DFT results

At the rVV10 level, a 2D form of SiSnTe [P4/nmm] (1-layer-thick film) shows a cleaving energy of 0.54 J/m^2.

According to GGA-PBEsol, the ordered Ge0.5Si0.5O2(110) surface [I4_1md] (film thickness 4.3 Å) has an ionization potential (IP) of 8.70 eV.

At the r²SCAN level, the (110) surface of Li3Cl2I [I4/mmm] (8.2 Å film) shows an ionization potential (IP) of 6.77 eV.

According to HSE06@PBE, B3GaP4 [P-43m] has a computed VBM–CBM gap of 1.10 eV.

According to rev-vdW-DF2, a sheet of BN [P-6m2] (1 layer) has a cleaving energy of 0.34 J/m^2.

At the PW91 level, the (010) face of barium lanthanum niobium oxide (Ba2LaNbO6) [C2/m] (film thickness 6.1 Å) (remark: doubtful: it includes the strain energy of another functional's geometry) shows a specific surface energy of 0.85 J/m^2.

At the GGA-PBE level, the FeB-type PtY(010) surface (film thickness 4.5 Å) (remark: doubtful: it includes the strain energy of another functional's geometry) shows a specific surface energy of 1.27 J/m^2.

At the GGA-PBE level, the (11-20) surface of CSi3 [P3m1] (6.8 Å film) shows a specific surface energy of 0.63 J/m^2.

At the r²SCAN level, the (10-10) face of titanium niobium carbide (TiNbC2) [R-3m] (film thickness 4.5 Å) (remark: doubtful: it includes the strain energy of another functional's geometry) shows a specific surface energy of 4.15 J/m^2.

According to rev-vdW-DF2, I_Se (site 3 of 3) in ordered TiSe1.5Te0.5 [P3m1] (sublattice concentration 1/12) has a substitution energy of -0.05 eV.

At the GGA-PBEsol level, the (10-10) face of Ti-Nb-Bi compound Ti3Nb3Bi2 [R32] (film thickness 4.3 Å) shows an E_vac − E_F of 3.88 eV.

According to PET-OMAD-S (machine-learned potential), the (11-20) surface of TlBiS2 [R-3m] (4.1 Å film) has a specific surface energy of 0.27 J/m^2.

At the LDA level, neutral Sc_i in scandium indium aluminum oxide (Sc2InAlO6) [R3] (calculated in a cell of 40 atoms) (remark: doubtful) shows a total magnetic moment per cell of 0.000 μ_B and a maximum local spin moment of 0.000 μ_B.

At the GGA-PBE level, the (110) face of indium phosphide (InP) (film thickness 6.3 Å) shows a CBM depth below vacuum of 4.49 eV. In experiments on it, the electron affinity is 4.4 eV ((110) face, derived from the photoelectric threshold).

According to GGA-PBE, the CCo2Se(100) surface [Pmn2_1] (film thickness 4.2 Å) has an average nearest-neighbor distance of 1.891 Å, a height difference between the highest and lowest nuclei in the film of 3.540 Å and a shortest interatomic distance of 1.454 Å.

At the GGA-PBEsol level, the CrB-type BTa(001) surface (film thickness 9.4 Å) shows an average nearest-neighbor distance of 2.072 Å, a height difference between the highest and lowest nuclei in the film of 7.709 Å and a shortest interatomic distance of 1.792 Å.

According to r²SCAN, lithium strontium germanide (LiSr2Ge3) [Pnnm] has a density of states within about 0.4 eV of the Fermi energy of 0.203 states/eV per atom.

According to GGA-PBEsol, the (001) face of tantalum arsenide (TaAs2) [C2/m] (film thickness 13.5 Å) has an average nearest-neighbor distance of 2.567 Å, a height difference between the highest and lowest nuclei in the film of 11.90 Å and a shortest interatomic distance of 2.443 Å.

According to PET-OMAD-S (machine-learned potential), AlGaN5ScY2 [Cm] has an enthalpy of formation of -1.31 eV/atom.

At the LDA level, Ti_Cr (7-fold site) in chromium telluride (Cr5Te8) [C2/m] (sublattice concentration 1/10) shows an a-axis lattice constant of 11.41 Å, a b lattice parameter of 7.682 Å, a unit-cell parameter c of 8.728 Å, an average nearest-neighbor distance at the 7-coordinate dopant site of 2.749 Å and a ΔV_atom/V_atom of 0.593 %.

According to GGA-PBEsol, Ga_Si (site 1 of 5) in C5GeSi5Sn [P3m1] (sublattice concentration 1/15) has an a-axis lattice constant of 3.240 Å, a unit-cell parameter c of 16.73 Å, an average nearest-neighbor distance at the 4-coordinate dopant site of 2.072 Å and a ΔV_atom/V_atom of 1.238 %.

According to GGA-PBEsol, the (010) face of palladium nickel silicide (PdNiSi2) [Pmc2_1] (film thickness 17.5 Å) has an average nearest-neighbor distance of 2.325 Å, a height difference between the highest and lowest nuclei in the film of 16.32 Å and a shortest interatomic distance of 2.287 Å.

At the GGA-PBE level, the GeSi3TiZr(100) surface [C2] (film thickness 10.9 Å) shows an average nearest-neighbor distance of 2.558 Å, a height difference between the highest and lowest nuclei in the film of 9.117 Å and a shortest interatomic distance of 2.412 Å.

At the GGA-PBE level, the (001) face of silver selenide (Ag2Se) [P2_12_12_1] (film thickness 7.7 Å) shows a CBM depth below vacuum of 4.58 eV.